Calculated properties

At the r²SCAN level, RbCa(NH2)3 in C2/c shows a volume of 11.8 Å³/atom.

At the r²SCAN+U level, chromium potassium sulfate in P-3 shows an energy above hull of 0.0 meV/atom and a density of 2.97 g/cm³.

At the HSE06 + spin-orbit coupling level, negative charge carriers (e⁻) in TlCuZrS3 in Cmcm shows a Seebeck coefficient at 300 K (doping 1e+18 per cm³) of -582 μV/K, a Seebeck coefficient at 300 K (doping 1e+19 per cm³) of -388 μV/K, a Seebeck coefficient at 300 K (doping 1e+20 per cm³) of -214 μV/K and a Seebeck coefficient at 300 K (doping 1e+21 per cm³) of -64 μV/K.

At the r²SCAN level, KFe2S3 in Cmcm shows a volume of 23.0 Å³/atom. Experiment gives it a volume of 22.56 Å³/atom (diffraction).

According to r²SCAN + spin-orbit coupling, p-type carriers in Li2TaNbO6 in P4mm has a highest power factor over relaxation time (300 K) of 29 ×10¹⁰ W/(m K² s), a highest power factor over relaxation time (600 K) of 56 ×10¹⁰ W/(m K² s) and a highest power factor over relaxation time (900 K) of 75 ×10¹⁰ W/(m K² s).

According to r²SCAN, ScNbO4 in Pnc2 has an electronic permittivity of 5.00, an ionic permittivity of 20.2, a refractive index of 2.24, a birefringence of 0.120, a reflectance below the gap of 0.146 and an electronic polarisability of 9.56 Å³ per formula unit.

According to r²SCAN + spin-orbit coupling, p-type carriers in SrYAgTe2Se in Cmcm (remark: The undoped crystal's own electrons and holes change the coefficient by 10 μV/K or more up to 10¹⁸ per cm³ at 900 K, and the second set's often at heavier doping and lower temperature too. Those values hang on the gap, and on giving electrons and holes the same relaxation time. r2SCAN usually makes a gap too narrow. HSE06 gives these bands a gap of 1.37 eV) has a Seebeck coefficient at 600 K (doping 1e+18 per cm³) of 543 μV/K, a Seebeck coefficient at 600 K (doping 1e+19 per cm³) of 348 μV/K, a Seebeck coefficient at 600 K (doping 1e+20 per cm³) of 176 μV/K and a Seebeck coefficient at 600 K (doping 1e+21 per cm³) of 55 μV/K.

According to r²SCAN+U, MnGaTeO6 in C2/c has a rms displacement along one axis at 298 K (Mn) of 0.064 Å, a rms displacement along one axis at 298 K (Ga) of 0.068 Å, a rms displacement along one axis at 298 K (Te) of 0.054 Å and a rms displacement along one axis at 298 K (O) of 0.072 Å.